Simulation summary

compound & space group & case & theory & remark & result & experiment \\
\hline
HfPd₂Cu & I4/mmm, no. 139 & - & PET-OMat-S (machine-learned potential) & - & formation energy -0.65 eV per atom & - \\
TiNb₂Mo₂N₅ & P3m1, no. 156 & - & vdW-DF3-opt2 & doubtful: it includes the strain energy of another functional's geometry & formation energy -1.13 eV per atom & - \\
AlIn₃N₂PAs & P1, no. 1 & -2% [001] uniaxial strain & PET-MAD-S 1.6 (machine-learned potential) & - & volume 18.8 Å³ per atom & - \\
Ba₂OTe & P4/nmm, no. 129 & in the unit cell of Sr₂OTe & DFT-r2SCAN & doubtful: two programs disagree under PBEsol; without LO-TO splitting & highest zone-center phonon frequency 434 cm⁻¹ & - \\
ordered Cd₀.₂₅Zn₀.₇₅Se & P4̄m2, no. 115 & biaxially strained by +1.5% in the (110) plane & DFT-PBEsol & - & energy relative to the unstrained cell 2.216 meV/atom; mean in-plane stress, positive in tension 0.986 GPa & - \\
MgLi₂SnSSe₃ & Cm, no. 8 & - & DFT-r2SCAN & - & mean electron effective mass 0.29 electron masses & - \\
ordered Cd₀.₅Hg₀.₅PbS₁.₅Se₀.₅ & Pm, no. 6 & - & DFT-HSE06 & - & calculated smallest direct gap 2.279 eV & - \\
BaNb₂O₆ & C2/m, no. 12 & - & HISS+SOC & - & volume 15.5 Å³ per atom & BaNb2O6 (P21/c): volume = 13.86 Å³/atom (diffraction) \\
C₂INO & P1̄, no. 2 & - & DFT (LDA) & - & formation energy 0.05 eV per atom & - \\
GaAl₃N₃As & Cm, no. 8 & under 4 GPa pressure & DFT (LDA) & - & density of states within about 0.2 eV of the Fermi level 0.089 states/eV per atom & - \\
Cd₆HfO₈ & Fm3̄m, no. 225 & - & DFT-r2SCAN & - & volume 13.8 Å³ per atom & - \\
As2O2Se & I4/mmm & - & DFT (LDA) & - & volume 14.1 Å³ per atom & - \\